{"compound": "CaAuAs", "space_group": "P-6m2", "method": "DFT-PBEsol", "mean atomic volume [Å³/atom]": 22.2}
{"compound": "hexagonal K2Cs4SbP", "space_group": "P-6m2, #187", "system": "under uniaxial strain of +1% in the [0001] direction", "method": "DFT-HSE06", "mean atomic volume [Å³/atom]": 47.3}
{"compound": "cubic barium zirconate", "space_group": "Pm-3m, #221", "system": "P4/mbm before relaxation", "method": "rigid-ion Morse (force field)", "mean atomic volume [Å³/atom]": 14.8, "experiment": "volume = 14.73 Å³/atom (diffraction)"}
{"compound": "tetragonal SnAl4SiTe2", "space_group": "I-4, #82", "method": "DFT-r2SCAN", "mean atomic volume [Å³/atom]": 28.3}
{"compound": "tetragonal La2Sb4O8BrCl", "space_group": "I4/mmm, #139", "method": "DFT-r2SCAN", "mean atomic volume [Å³/atom]": 17.0}
{"compound": "tetragonal ordered CdSe0.2Te0.8", "space_group": "I-4m2, #119", "method": "DFT-r2SCAN", "mean atomic volume [Å³/atom]": 33.9}
{"compound": "tetragonal carbon diselenide", "space_group": "P4_2/mnm, #136", "method": "HSE06+D3", "mean atomic volume [Å³/atom]": 35.7}
{"compound": "orthorhombic Zr3GeP", "space_group": "Cmcm, #63", "method": "DFT-PBEsol", "mean atomic volume [Å³/atom]": 19.4}